Compound, Space group, Case, Functional, Remark, Result, observed
NiZnGe, F4̄3m, spin-orbit: if heavy, r2SCAN with the coupling to phonons, -, "Sommerfeld coefficient γ in r2SCAN, with any correction for spin-orbit coupling 4.24 mJ/(mol K²)", -
CaAgTeF, P4/nmm, -, r²SCAN, -, formation energy -2.07 eV per atom, -
KY₂CuO₄, P3̄m1, -, r2SCAN+U, -, "highest vibration at Γ, without the longitudinal shift 691 cm⁻¹; share of the strongest infrared line in the strength of all 66 %; strength of the strongest infrared line 3194 km/mol per formula unit; strength per volume of all the infrared lines 38.53 km/mol per Å³; frequency of the strongest infrared line 281 cm⁻¹", -
AlGe₂Si₂As(101̄4), P3m1, -, r²SCAN, may be polar, surface energy 1.32 J/m², -
In₃GaN₄(210), Pmn2₁, -, r2SCAN+rVV10, -, surface energy 1.70 J/m², -
WMoSe₄, P6̄m2, -, HSE06+D3, -, formation energy -0.70 eV per atom, -
BaMnAlF₇, C2/c, -, r2SCAN+U, -, magnetic moment 0.00 μB per atom, -
ScGaO3, P63/mmc, -, r²SCAN, -, density 4.91 g/cm³; cohesive energy 6.04 eV/atom, -
BiTiSe2, R-3m, (0001) surface, r2SCAN+rVV10, -, surface energy 0.42 J/m², -
AlTi₃N₂ MAX phase, -, -, r²SCAN, -, width of the hyperbolic range of photon energy 0.00 eV; chroma C* 1; lightness L* 80; redness a* 1; yellowness b* 0.0; least plasma energy over polarisations 2.45 eV, -
CaThV₂O₈, I4̄, -, r2SCAN+U, -, bulk modulus 129 GPa, -
Mg8TiSn7N16, Pmc21, -, r²SCAN, -, density 4.92 g/cm³; energy above competing phases 20 meV/atom; cohesive energy 4.30 eV/atom, -
MgPdCu₃Bi, R3m, -, r²SCAN, -, density 9.28 g/cm³; energy above competing phases 129 meV/atom; cohesive energy 3.41 eV/atom; states at Fermi level 0.196 per eV per atom, -
Sr₂HfTaO₆, P2₁/c, -, r2SCAN+rVV10, -, formation energy -3.42 eV per atom, -
RbPO₃(101), P4̄2₁c, -, r²SCAN, -, ionization energy 6.48 eV, -
AgInTeSe, Pna2₁, -, r2SCAN+rVV10, -, calculated band gap 0.52 eV, -
RhIr₃S₆, P1̄, -, HSE, -, formation energy -0.62 eV per atom, -
CaNi₄Sn₂, I4/mcm, -, r²SCAN, -, shear modulus 35 GPa; Young's modulus 96 GPa, -
Rb2I3O8(IO3), P63, -, HSEsol, -, calculated least direct gap 4.28 eV; calculated band gap with spin-orbit coupling 4.19 eV; density 4.81 g/cm³; energy above competing phases -10 meV/atom, -
Th₃N₄, I4̄3d, -, HSE, -, calculated least direct gap 2.79 eV; calculated band gap with spin-orbit coupling 2.36 eV; density 11.36 g/cm³; energy above competing phases 111 meV/atom, "Th3N4 (R-3m): band gap 1.7 eV; Th3N4 (hexagonal, R-3m): density 10.55 g/cm³ (X-ray)"
Ag₂Ge₂Sb₂Se₅S, P2₁, -, "r2SCAN with the gap of HSE06, with independent particles", -, highest principal refractive index at 1550 nm 3.67, -
CoNi4Zn2Si8, R-3m, spin-orbit: if heavy, anisotropic Eliashberg theory in r2SCAN, -, "superconducting temperature by anisotropic Eliashberg theory in r2SCAN, with any correction for spin-orbit coupling 0.7 K", -
ScHfZnGa₃Al₁₀, P4mm, -, GGA-PBEsol, -, formation energy -0.19 eV per atom, -
Ru₂Ir, P6₃/mmc, -, GGA-PBEsol, -, magnetic moment 0.00 μB per atom, -